Calculated properties

Task: estimate the r2SCANh result for Ba2SrSO6 [Fm-3m].
Answer: calculated minimum direct band gap 5.281 eV

Task: estimate the r²SCAN result for Hg2Zn3S2Te3 [R3m].
Answer: unit-cell edge length a 4.259 Å, cell parameter along the c axis 52.46 Å, theoretical density 6.312 g/cm^3, mean nearest-neighbor separation 2.531 Å, shortest bond length from S to its first coordination sphere 2.313 Å and longest S–X distance (X = first-shell neighbor) 2.602 Å

Q: What does LDA give for Y2ZrIr3 [P-3m1]?
A: The density of states within about 0.2 eV of the Fermi energy is 0.639 states/eV per atom.

Q: What does rVV10 give for As4S5 [P2_1]?
A: The B0 is 13 GPa.

Q: What does MACE-MPA-0 (machine-learned potential) give for InGaPBi [Cc]?
A: The lowest optical phonon frequency at Γ (imaginary shown as negative) is 44.03 cm⁻¹.

Task: estimate the TASK result for ordered RbNaSe0.5Te0.5 [P4mm] (remark: doubtful).
Answer: direction-averaged hole mass mh (harmonic mean) 1.396 mₑ

Task: estimate the r2SCAN-L result for B2 IrAl [Pm-3m].
Answer: average volume per atom 13.6 Å^3/atom

Task: estimate the HSE result for Hf3PbO8 [Immm].
Answer: calculated band gap 3.09 eV

In the lab, Ta2C (P-3m1) shows a volume of 13.77 Å³/atom (293 K, diffraction).
Task: estimate the LDA result for anti-CdI2-type Ta2C.
Answer: average volume per atom 13.5 Å^3/atom

Q: What does r²SCAN give for MgPb3S3Se [R3m]?
A: The ΔHf is -0.87 eV/atom.

Task: estimate the GGA-PBEsol result for TiRu3Al2 [Cmmm].
Answer: isotropic aggregate VP 6.654 km s⁻¹, vt (polycrystal) 3.593 km s⁻¹ and Debye temperature from elastic constants 501.5 K

Q: What does SevenNet-l3i5 (machine-learned potential) give for SrY2O4 [Fd-3m]?
A: The ΔHf is -3.32 eV/atom.